First-principles data

Formula & Space group & Case & Functional & Remark & Result & experimental value \\
\hline
C12H12O4 & C2/m & - & optB88-vdW & - & volume 8.5 Å³ per atom & volume = 9.20 Å³/atom (293 K, diffraction) \\
strontium cobalt hydride (Sr$_2$CoH$_5$) & No. 107 & - & r2SCAN & - & volume 12.8 Å³ per atom & - \\
IrCo$_3$Al$_4$ intermetallic & No. 123 & - & PBEsol & - & bulk modulus 207 GPa & - \\
Fe$_{10}$CoNi intermetallic & No. 2 & - & r2SCAN & - & net magnetic moment 2.47 μB per atom & - \\
nickel monosilicide (NiSi) & No. 59 & - & r2SCAN & - & lattice constant a 2.969 Å; lattice constant b 3.265 Å; lattice constant c 4.668 Å; density 6.367 g/cm³; mean distance to the nearest neighbour 2.333 Å; shortest distance from Si to its first shell of neighbours 2.333 Å & a = 3.027 Å (powder XRD, on the paper's own axes); NiSi (B31 (MnP type), Pnma): density = 5.86 g/cm³ \\
Ir$_6$NiRu intermetallic & No. 65 & biaxially strained by +2.4% in the (001) plane & OFR2 & doubtful: the average over energy may be far from the value at the Fermi level itself, and can even change the other way & density of states within about 0.2 eV of the Fermi level 1.171 states/eV per atom & - \\
vanadium gallium fluoride (VGaF$_3$) & No. 221 & - & HSE06 & - & largest spin moment on one atom 2.407 μB & - \\
vanadium(II) selenide (VSe) & No. 194 & ε = +2.4% along [1$\bar{1}$00], all other strain components zero & r2SCAN & not the ground state & density of states within about 0.2 eV of the Fermi level 0.068 states/eV per atom; spin polarisation near the Fermi level 40.38 %; largest spin moment on one atom 2.730 μB; energy relative to the unstrained cell 4.503 meV/atom; uniaxial stress, positive in tension 3.106 GPa & - \\
Mn$_4$MgSe$_2$Te$_3$ & No. 119 & - & r2SCAN & - & hole mass (harmonic mean over directions) 0.317 m_e; largest spin moment on one atom 4.486 μB & - \\
zinc orthosilicate (Zn$_2$SiO$_4$) & No. 122 & under 2.5 GPa pressure & r2SCAN & - & volume 11.2 Å³ per atom & Zn2SiO4 (R-3) at ambient pressure: volume = 12.42 Å³/atom (diffraction) \\
Ag$_5$Al$_2$ intermetallic & No. 2 & - & PET-OMat-S (machine-learned potential) & - & formation energy -0.07 eV per atom & - \\
AlIn$_6$AsP$_2$Sb$_4$ & No. 8 & - & PBEsol & - & volume 29.9 Å³ per atom & - \\